Within G0W0@r2SCAN, Ag2SO3 (P21/c) is found to have a G₀W₀ onset energy for fast impact ionization by hot electrons of 6.76 eV, a one-shot GW band gap adopted for the impact-ionization rate calculation of 3.79 eV, a hole energy at the onset of rapid impact ionization from G₀W₀ of 7.3 eV and a G0W0 electron lifetime at 15 eV above the CBM of 0.98 fs. In experiments on it, the optical gap is 3.31 eV (powder, UV-vis diffuse reflectance).
Within G0W0@r2SCAN, Sr3GeO5 (#108) is found to have a G₀W₀ onset energy for fast impact ionization by hot electrons of 10.97 eV, a one-shot GW band gap adopted for the impact-ionization rate calculation of 5.32 eV, a hole energy at the onset of rapid impact ionization from G₀W₀ of 13.9 eV and a G0W0 electron lifetime at 15 eV above the CBM of 1.47 fs.
ZrSnS3 (#62) was studied in G0W0@r2SCAN, where its G₀W₀ onset energy for fast impact ionization by hot electrons equals 4.99 eV, its one-shot GW band gap adopted for the impact-ionization rate calculation equals 1.53 eV, its hole energy at the onset of rapid impact ionization from G₀W₀ equals 4.3 eV and its G0W0 electron lifetime at 15 eV above the CBM equals 0.51 fs. Measurements on ZrSnS3 (Pnma) find a band gap of 1.21 eV (powder, optical measurement).
Within G0W0@r2SCAN, Sr3MoO6 (#14) is found to have a G₀W₀ onset energy for fast impact ionization by hot electrons of 9.46 eV, a one-shot GW band gap adopted for the impact-ionization rate calculation of 4.29 eV, a hole energy at the onset of rapid impact ionization from G₀W₀ of 14.1 eV and a G0W0 electron lifetime at 15 eV above the CBM of 1.27 fs.